We ran PBE on ScIn2GaO6 (space group R3) and found that its lattice constant a is 5.394 Å, its lattice constant c is 14.44 Å, its density is 6.029 g/cm³ and its mean distance to the nearest neighbour is 2.054 Å.
When a nanosheet of HfSe2 is calculated with PBEsol, the electron affinity is 5.56 eV.
We ran GFN1-xTB (tight binding) on SiGe (space group Pmna) (+3% shear strain between [100] and [010]) (remark: without LO-TO splitting) and found that its highest zone-center phonon is 438 cm-1. Experiment gives Si0.5Ge0.5 (diamond-type random alloy, Fd-3m) a highest zone-centre phonon of 490 cm⁻¹ (film, 300 K, Raman scattering).
When ordered Ta0.25Nb0.75S2 (space group P-6m2) is calculated with optB88-vdW, the volume is 20.0 Å³/atom.
When RbAuO2 (space group Cmcm) (+1.6% (001) biaxial strain) is calculated with revPBE, the computed smallest direct gap is 1.605 eV.
We ran PBEsol on CdZn4S5 (space group P3m1) (-1% biaxial strain in the (0001) plane) and found that its electron effective mass is 0.19 m_e.
When Co2ZnSn (space group P4/mmm) (spins alternating (100) planes) is calculated with PBEsol, the density of states within about 0.4 eV of the Fermi level is 0.680 states/eV per atom, the largest spin moment on one atom is 0.288 μB and the energy relative to the ferromagnetic start is -0.26 meV per Co atom.
We ran LDA on Bi2O3 (space group P4_2/mcm) and found that its formation energy is -1.10 eV/atom. When Bi2O3 (P21/c) is measured, the formation enthalpy is -577 kJ/mol (298 K).